{"compound": "AlB2-type ScB2", "space_group": "P6/mmm", "measured": "volume 10.08 Å³/atom (diffraction)", "method": "PET-OMat-S (machine-learned potential)", "volume [Å³ per atom]": 10.1}
{"compound": "tetragonal LaSi₂NbO₈", "space_group": "I4̄m2, #119", "system": "(100) surface, 3.4 Å thick film", "method": "GGA-PBE", "remark": "doubtful: it includes the strain energy of another functional's geometry", "surface energy [J/m²]": 0.72}
{"compound": "rock-salt titanium mononitride", "system": "(001) surface, 12.6 Å thick film", "measured": "TiN (Fm-3m): work function 3.74 eV", "method": "vdW-DF", "work function [eV]": 2.80}
{"compound": "orthorhombic In₃PAsSb", "space_group": "Imm2, #44", "system": "(100) surface, 10.9 Å thick film", "method": "GGA-PBE", "electron affinity [eV]": 4.14}
{"compound": "SiGe", "space_group": "R-3m", "system": "(11-20) surface, 5.9 Å film, hydrogen-capped", "method": "GGA-PBEsol", "surface energy relative to the bulk and H2 molecules [J/m²]": 0.251}
{"compound": "rhombohedral LiAgTa₂O₆", "space_group": "R3, #146", "system": "neutral vacancy on the Ta sublattice (site 2 of 2), 40-atom cell, μi = μi(pure element)", "method": "MS2", "remark": "doubtful: it includes the strain energy of another functional's geometry", "formation energy [eV]": 12.82}
{"compound": "Sr2TiRuO6", "space_group": "P4/mmm", "system": "Ba substituting for Sr, 1 in 8", "method": "DFT-LDA", "density of states within about 0.4 eV of the Fermi level [states/eV per atom]": 0.347}
{"compound": "monoclinic Si₂GeN₄", "space_group": "P2₁/m, #11", "system": "(010) surface, 6.0 Å thick film", "method": "GGA-PBE", "ionization potential [eV]": 6.17}
{"compound": "rhombohedral dichromium tritelluride", "space_group": "R3̄, #148", "method": "PET-OMat-S (machine-learned potential)", "formation energy [eV per atom]": -0.21}
{"compound": "monoclinic Mg₉ZnCd₂O₁₂", "space_group": "C2/m, #12", "method": "vdW-DF", "hole mass (harmonic mean over directions) [m_e]": 1.080}
{"compound": "FeB-type titanium monosilicide", "space_group": "Pnma, #62", "system": "(100) surface, 13.1 Å thick film", "method": "BLYP", "density of states within about 0.2 eV of the Fermi level [states/eV per atom]": 0.564}
{"compound": "W2SeTe3", "space_group": "C2/m", "method": "GGA-PBEsol", "hole mass (harmonic mean over directions) [m_e]": 1.347}
{"compound": "tetragonal aluminium tantalate", "space_group": "I4₁md, #109", "system": "neutral vacancy on the O sublattice (next to 2 Al and 1 Ta), 36-atom host supercell", "method": "GGA-PBE", "remark": "doubtful: the moment doesn't fit the electron count, so bands are partly filled on this k-mesh", "net spin moment of the cell [μB]": 1.112, "largest spin moment on one atom [μB]": 0.387}
{"compound": "Na4AgCl5", "space_group": "Immm", "system": "(100) surface, 8.0 Å film", "method": "PBE+D3", "remark": "doubtful: it includes the strain energy of another functional's geometry", "surface energy [J/m²]": 0.48}
{"compound": "hexagonal dihafnium sulfide", "space_group": "P6₃/mmc, #194", "system": "(101̄0) surface, 8.7 Å thick film", "method": "GGA-PBEsol", "mean distance to the nearest neighbour [Å]": 2.549, "distance between the film's outermost nuclei [Å]": 7.481, "shortest distance between two atoms [Å]": 2.502}
{"compound": "hexagonal TaMoSe₂Te₂", "space_group": "P6̄m2, #187", "system": "neutral Te self-interstitial, 24-atom host supercell", "method": "rev-vdW-DF2", "remark": "doubtful: the cells may differ in a second way, such as a distortion that only some of them made, so their differences needn't come from the stated change", "density of states within about 0.4 eV of the Fermi level [states/eV per atom]": 0.382}
{"compound": "monoclinic Mg₆SeSTe₄", "space_group": "C2/m, #12", "system": "neutral vacancy on the Te sublattice (site 2 of 2), 36-atom cell, μi = μi(pure element)", "method": "r²SCAN", "remark": "doubtful: it includes the strain energy of another functional's geometry", "formation energy [eV]": 3.21}
{"compound": "HfZr2N3", "space_group": "Immm", "method": "DFT-LDA", "density of states within about 0.4 eV of the Fermi level [states/eV per atom]": 0.323}
{"compound": "rutile VO2", "space_group": "P42/mnm", "system": "(001) surface, 4.1 Å film", "method": "DFT-LDA", "mean distance to the nearest neighbour [Å]": 1.801, "distance between the film's outermost nuclei [Å]": 2.635, "shortest distance between two atoms [Å]": 1.795}
{"compound": "tetragonal PtCu₂", "space_group": "I4/mmm, #139", "system": "(100) surface, 5.5 Å thick film", "method": "GGA-PBEsol", "density of states within about 0.2 eV of the Fermi level [states/eV per atom]": 0.667}
{"compound": "monoclinic Ga₂BP₃", "space_group": "Cc, #9", "system": "neutral B self-interstitial, 36-atom cell, μi = μi(pure element)", "method": "PBE+D3(BJ)", "remark": "doubtful: it includes the strain energy of another functional's geometry", "formation energy [eV]": 3.49}
{"compound": "rock-salt strontium monotelluride", "system": "(110) surface, 4.8 Å thick film", "measured": "bulk SrTe (Fm-3m): smallest direct gap 3.6 eV (optical spectroscopy)", "method": "GGA-PBE", "calculated smallest direct gap [eV]": 2.257}
{"compound": "monoclinic ordered TiSi₀.₅Ge₀.₅", "space_group": "C2/m, #12", "method": "GGA-PBEsol", "formation energy [eV per atom]": -0.57}
{"compound": "monoclinic SnGe₄SiN₈", "space_group": "C2/m, #12", "system": "neutral Si antisite on the Ge site (4-fold site), 28-atom cell, μi = μi(pure element)", "method": "SevenNet-l3i5 (machine-learned potential)", "formation energy [eV]": -1.54}
{"compound": "epsilon-tungsten semicarbide", "measured": "a = 5.19, c = 4.724 Å (ε-Fe2N type, powder, neutron diffraction)", "method": "r²SCAN", "lattice constant a [Å]": 5.242, "lattice constant c [Å]": 4.735}
{"compound": "GeSnSTe", "space_group": "R3m", "system": "(11-20) surface, 6.3 Å film", "method": "GGA-PBE", "electron affinity [eV]": 4.15}
{"compound": "monoclinic MoReSe₄", "space_group": "Cm, #8", "system": "sheet, 1 monolayer", "method": "GGA-PBE", "density of states within about 0.2 eV of the Fermi level [states/eV per atom]": 0.425}
{"compound": "Au5CuSn6", "space_group": "P-3m1", "method": "GGA-PBEsol", "lattice constant a [Å]": 4.303, "lattice constant c [Å]": 16.30}
{"compound": "monoclinic NbWMoS₆", "space_group": "Cm, #8", "system": "sheet, 1 monolayer", "method": "vdW-DF-C09", "remark": "doubtful: it includes the strain energy of another functional's geometry", "formation energy [eV per atom]": -1.08}
{"compound": "NiAs-type vanadium monophosphide", "space_group": "P6₃/mmc, #194", "system": "(101̄0) surface, 8.0 Å thick film", "method": "GGA-PBE", "density of states within about 0.2 eV of the Fermi level [states/eV per atom]": 0.884}
{"compound": "rhombohedral Hf₅Al₂C₃", "space_group": "R3̄m, #166", "method": "PET-MAD-S 1.6 (machine-learned potential)", "elastic constant C44 [GPa]": 121.9, "Poisson's ratio (Hill average)": 0.182}
{"compound": "rhombohedral BiSbTe₃", "space_group": "R3m, #160", "system": "sheet, 2-layer slab", "method": "r²SCAN+D3(BJ)", "remark": "doubtful", "electron affinity [eV]": 4.38}